[PBEsol+DMFT] IrRh2Co4 (space group C2/m, no. 12), (100) slab, 8.5 Å film: largest lasting moment of a d shell in the paramagnet = 1.268 μB, largest instantaneous moment of a d shell = 1.786 μB, mass enhancement of the quasiparticles = 2.436
[HSE] Y8Sb3Te4 (space group C2/m, no. 12), As(Sb) defect (site 1 of 2), 1 in 6 (remark: doubtful: it includes the strain energy of another functional's geometry): substitution energy = -0.93 eV
[HSE] ZrNiCuAl (space group P-6m2, no. 187), (11-20) slab, 8.3 Å film (remark: doubtful: it includes the strain energy of another functional's geometry): surface energy = 2.02 J/m²
[HSE] Ta4V2Si5 (space group C2/c, no. 15), Ge(Si) defect (next to 3 Si, 5 Ta and 2 V), 1 in 20: substitution energy = 0.58 eV
[r²SCAN+rVV10] SrPb3S4 (space group Cmmm), P substituting for S (next to 5 Pb and 1 Sr), 1 in 16: calculated widest gap near the Fermi level = 0.874 eV, calculated gap between filled and empty levels = 0.000 eV
[r²SCAN] Pd2Si (space group P31m, no. 157), Sb(Si) defect (site 2 of 2), 1 in 9: substitution energy = 0.68 eV
[r²SCAN] MgSnFeF6 (space group C2, no. 5), (100) slab, 7.9 Å film: ionization potential = 4.20 eV
[HSE] KHS (space group Pmc21), P substituting for S (site 2 of 2), 1 in 8 (remark: doubtful): calculated widest gap near the Fermi level = 1.674 eV
[r²SCAN] ReFeP, (010)-oriented slab, about 8 Å thick, with Cr for the outermost Fe: net magnetic moment = 0.58 μB per atom
[r²SCAN] Ba2AgCu (space group R3m, no. 160), (11-20) slab, 9.2 Å film: density of states within about 0.2 eV of the Fermi level = 0.709 states/eV per atom
[SevenNet-0 (machine-learned potential)] Cs2AgPbBrCl5 (space group I4): highest zone-centre vibration of the computed cell = 158.1 cm⁻¹
[r²SCAN+rVV10] MnPdO4 (space group C2/m, no. 12), two-dimensional structure, 2 layers (remark: not the ground state): electron affinity = 6.60 eV
[GGA-PBEsol] In2Ti2O7 (space group C2/m, no. 12): calculated band gap = 3.19 eV
[HISS] MgPd2Ga (space group P4/mmm, no. 123), Li(Ga) defect, 1 in 8 (remark: doubtful: it relaxed to a cell whose proportions differ from the given one's by over 8%): density of states within about 0.4 eV of the Fermi level = 0.290 states/eV per atom
[r²SCAN+D3(BJ)] Zr2SeTe3 (space group Pm): bulk modulus = 27 GPa
[SevenNet-0 (machine-learned potential)] NaSr2Ta3O9 (space group P-3m1, no. 164), V(O) (q = 0) defect (5-fold site), 30-atom cell, from the pure elements: formation energy = 6.20 eV
[r²SCAN] Ga5P3As2 (space group Cm), Ge substituting for As (site 2 of 2), 1 in 6: calculated widest gap near the Fermi level = 1.413 eV, calculated gap between filled and empty levels = 0.000 eV [measured: undoped GaAs0.4P0.6 (alloy, F-43m): band gap 2.1 eV (300 K)]
[HSE] Cs3H2F (space group Immm, no. 71), (001) slab, 19.6 Å film: electron affinity = 0.64 eV
[DFT-LDA] H6SeSBr2 (space group R3m, no. 160) (remark: doubtful: it relaxed to a cell whose proportions differ from the given one's by over 8%): bulk modulus = 22 GPa
[HSE] Sr2AlGeAs (space group P21/m), (010) surface, 12.8 Å film: electron affinity = 2.80 eV
[DFT-LDA] PdNi6 (space group R-3m, no. 166), (11-20) slab, 3.8 Å film: net magnetic moment = 0.69 μB per atom
[GGA-PBEsol] Pd3Bi (space group Pmma, no. 51), (100) slab, 7.0 Å film: surface energy = 1.08 J/m²
[r²SCAN] SrAu2SnS4 (space group I222), (100) surface, 16.2 Å film: electron affinity = 4.33 eV
[r²SCAN] Au7Zn (space group Fm-3m, no. 225), In(Zn) defect, 1 in 4: substitution energy = -0.09 eV
[r²SCAN] La2ScAlO6 (space group P21/c, no. 14), Pb(Al) defect, 1 in 4: lattice constant a = 5.634 Å, lattice constant b = 5.686 Å, lattice constant c = 9.785 Å, mean distance from the doped site to its 6 nearest neighbours = 2.230 Å, change in volume per atom = 5.920 %
[MACE-MPA-0 (machine-learned potential)] TiIr4Zn2Ga (space group P4/mmm), Hf substituting for Ti, 1 in 4: substitution energy = -0.14 eV
[HSE] ordered BaPbHf1.5Zr0.5O6 (space group P-4m2, no. 115): calculated band gap = 4.36 eV
[HSE] In4GaAl3Sb8 (space group R3m), Cd substituting for In (site 1 of 2), 1 in 8: calculated widest gap near the Fermi level = 0.489 eV, calculated gap between filled and empty levels = 0.000 eV
[HSE] TiNi3Zn2 (space group P-3m1, no. 164): density of states within about 0.4 eV of the Fermi level = 0.509 states/eV per atom
[r²SCAN] Zr4SnC2Se (space group P-6m2, no. 187), V(Zr) (q = 0) defect (site 2 of 2), 32-atom cell: mean outward shift of the defect site's first shell of neighbours = 0.138 Å, largest shift of a host atom = 0.138 Å
[HSE] Nb2CuCS2 (space group P3m1, no. 156), S(i) (q = 0) defect, 24-atom cell: density of states within about 0.4 eV of the Fermi level = 0.184 states/eV per atom
[r²SCAN] BaAu2BiSb (space group P4/nmm, no. 129), (100) slab, 4.9 Å film: surface energy = 0.50 J/m²